[GGA-PBE] CsLa8Sb4 in P4/mmm, no spin: enthalpy of formation = -0.64 eV per atom
[GGA-PBE] LiBaPdGe in P21/m, (10-1) surface: surface energy per unit area = 0.50 J m⁻²
[r²SCAN] Cu2 Si2 U1 in I4/mmm: highest magnetic moment on any atom = 2.35 μ_B, μ_0M_s = 0.00 T, absolute DOS spin polarization at EF = 0.0 %, energy of the lowest non-ferromagnetic order relative to the ferromagnetic state = -4 meV per magnetic atom; vs experiment: ordered moment = 2 μB (for U, neutron powder diffraction), net moment = 0.35 μB/atom (at 2 K, by magnetisation measurements, on a single crystal)
[GGA-PBE] Si–CH2–Si(O) dimer functionalized with HO– (left) and –CH3 (right) at +1.5% applied strain: strain and steric energy = 0.95 eV per dimer, IE = 4.35 eV
[r²SCAN] antifluorite Na2S in Fm-3m: ε_STH − ε_VBM = 1.41 eV, hole self-trapping energy = 0.33 eV
[r²SCAN] PdCuZn2 in P4/mmm: ρ = 9.44 g/cm³, ΔE vs. competing phases = 22 meV/atom, E_coh = 3.07 eV per atom, DOS at EF = 0.31 per eV per atom
[r²SCAN] YAlO3 in Cmcm: shear elastic modulus = 132 GPa, Young's modulus of elasticity = 329 GPa
[optB86b-vdW] As4 Br1 Na1 O6 in P6/mmm: enthalpy of formation = -1.33 eV per atom
[r2SCAN+rVV10] Ir1 Li1 S2 in P-3m1: magnetic moment per atom = 0.00 μB/atom
[r²SCAN] Ac1 Ru1 Sb2 in P4/nmm: ρ = 8.76 g/cm³, ΔE vs. competing phases = 106 meV/atom, E_coh = 4.49 eV per atom, DOS at EF = 0.49 per eV per atom
[HSE06] Ag1 Al5 Se8 in F-43m: computed minimum vertical gap between the valence and conduction bands = 1.43 eV
[HSE06] As1 Ba2 N1 Zn1 in P21/m: computed Eg = 1.32 eV
[r2SCAN+rVV10] Li3 O5 Tc1 in P-1: ΔE vs. competing phases = 35 meV/atom
[VASP (PBEsol)] ZnTe, doped with 10^17 cm⁻³ P, grown at 700 °C with anion share 0.5: log₁₀ of the hole density in cm⁻³ = 17.99, supersaturation of the dopant = -0.815 eV
[GGA-PBE] NiPS in P213: magnetic moment per atom = 0.00 μB/atom
[r²SCAN] Ba3 O9 Sc4 in R-3: computed minimum vertical gap between the valence and conduction bands = 4.23 eV